Computed values

Calculations on RuCuAl<sub>2</sub> [#123] with GGA-PBEsol yield a DOS within ~0.2 eV of E<sub>F</sub> of 0.298 states/eV per atom, an average band velocity magnitude at E<sub>F</sub> of 6.629 10⁵ m/s, a shear modulus (VRH average) of 90.89 GPa, an aggregate Young's modulus Y (VRH) of 231.6 GPa, a C<sub>11</sub> of 267.0 GPa and a C<sub>12</sub> of 126.1 GPa.
With GGA-PBEsol, we obtain for WRe [#221] a DOS within ~0.2 eV of E<sub>F</sub> of 0.864 states/eV per atom, an isotropically averaged Drude plasma energy of 8.698 eV and a direction-averaged ρλ of 4.853 10⁻¹⁶ Ω m².
With r²SCAN, we obtain for Au [Fm-3m] (+2% biaxial strain in the (001) plane) a DOS within ~0.2 eV of E<sub>F</sub> of 0.269 states/eV per atom, an average band velocity magnitude at E<sub>F</sub> of 14.33 10⁵ m/s, an isotropically averaged Drude plasma energy of 9.112 eV, a free-carrier plasma energy in the ab plane of 9.121 eV, a Drude ħω_p (c-axis component) of 9.092 eV and a direction-averaged ρλ of 8.564 10⁻¹⁶ Ω m². Experimentally, unstrained Au (Fm-3m) has a plasma energy of 9.02 eV (Drude fit to measurements, epsilon infinity taken as 1), a plasma energy of 9.1 eV (Drude model parameter) and a plasma energy of 8.6 eV (Drude model).
With DFT-LDA, we obtain for VSb<sub>2</sub> [#140] (on the lattice of TiSb2) a DOS within ~0.2 eV of E<sub>F</sub> of 0.956 states/eV per atom and a maximum local spin moment of 0.000 μB.
Calculations on TiAgGa<sub>2</sub> [#187] with vdW-DF2 yield a DOS within ~0.2 eV of E<sub>F</sub> of 0.556 states/eV per atom and an average band velocity magnitude at E<sub>F</sub> of 3.622 10⁵ m/s.
Calculations on AuAg2Sb [P3m1] with r²SCAN yield a DOS within ~0.2 eV of E<sub>F</sub> of 0.315 states/eV per atom, an isotropically averaged Drude plasma energy of 8.315 eV, a free-carrier plasma energy in the ab plane of 8.751 eV, a Drude ħω_p (c-axis component) of 7.365 eV, a direction-averaged ρλ of 9.596 10⁻¹⁶ Ω m² and a basal-plane ρλ of 8.655 10⁻¹⁶ Ω m².
Calculations on AgAl<sub>3</sub> [#65] with WC yield a DOS within ~0.2 eV of E<sub>F</sub> of 0.353 states/eV per atom and an average band velocity magnitude at E<sub>F</sub> of 10.72 10⁵ m/s.
Calculations on WCo2Ag [P4/mmm] (on the lattice of TaCo2Ag) with GGA-PBE yield a DOS within ~0.2 eV of E<sub>F</sub> of 1.328 states/eV per atom, an average band velocity magnitude at E<sub>F</sub> of 2.130 10⁵ m/s, a maximum local spin moment of 0.000 μB and a spin polarization near E<sub>F</sub> of 41.87 %.
With DFT-LDA, we obtain for WC-type HfS a DOS within ~0.2 eV of E<sub>F</sub> of 0.074 states/eV per atom.
Calculations on TiPt<sub>2</sub>Al [#99] with GGA-PBE yield a DOS within ~0.2 eV of E<sub>F</sub> of 0.518 states/eV per atom and an average band velocity magnitude at E<sub>F</sub> of 3.103 10⁵ m/s.
With GGA-PBEsol, we obtain for LaGe<sub>2</sub> [#191] a DOS within ~0.2 eV of E<sub>F</sub> of 0.689 states/eV per atom and an average band velocity magnitude at E<sub>F</sub> of 5.431 10⁵ m/s.
With DFT-LDA, we obtain for LiMgPdSn [#216] a DOS within ~0.2 eV of E<sub>F</sub> of 0.261 states/eV per atom and an average band velocity magnitude at E<sub>F</sub> of 9.906 10⁵ m/s.
With GGA-PBEsol, we obtain for Mo<sub>3</sub>Ag [#123] a DOS within ~0.2 eV of E<sub>F</sub> of 0.789 states/eV per atom and an average band velocity magnitude at E<sub>F</sub> of 5.435 10⁵ m/s.
Calculations on Hf2NbC2N [P3m1] (on the lattice of Hf2ZrC2N) with r²SCAN yield a DOS within ~0.2 eV of E<sub>F</sub> of 0.253 states/eV per atom, an isotropically averaged Drude plasma energy of 4.173 eV, a free-carrier plasma energy in the ab plane of 4.676 eV, a Drude ħω_p (c-axis component) of 2.917 eV, a direction-averaged ρλ of 17.41 10⁻¹⁶ Ω m² and a basal-plane ρλ of 14.27 10⁻¹⁶ Ω m².
Calculations on fcc Cu (at 4.5 GPa) with PW91 yield a DOS within ~0.2 eV of E<sub>F</sub> of 0.297 states/eV per atom, an average band velocity magnitude at E<sub>F</sub> of 11.06 10⁵ m/s, an isotropically averaged Drude plasma energy of 9.066 eV and a direction-averaged ρλ of 6.652 10⁻¹⁶ Ω m². In the lab, Cu (Fm-3m) at ambient pressure shows a plasma energy of 8.88 eV (Drude fit to measured dielectric function).
Calculations on merenskyite (PdTe<sub>2</sub>) with GGA-PBE yield a DOS within ~0.2 eV of E<sub>F</sub> of 0.478 states/eV per atom, an average band velocity magnitude at E<sub>F</sub> of 6.663 10⁵ m/s, an isotropically averaged Drude plasma energy of 5.409 eV, a free-carrier plasma energy in the ab plane of 5.568 eV, a Drude ħω_p (c-axis component) of 5.074 eV and a direction-averaged ρλ of 13.67 10⁻¹⁶ Ω m². Experiment gives it a plasma energy of 4.5 eV (roughly, in the basal plane, at a low temperature, from the optical conductivity's spectral weight, on a single crystal) and a plasma energy of 4.5 eV (in the basal plane, 10 K, infrared reflectivity).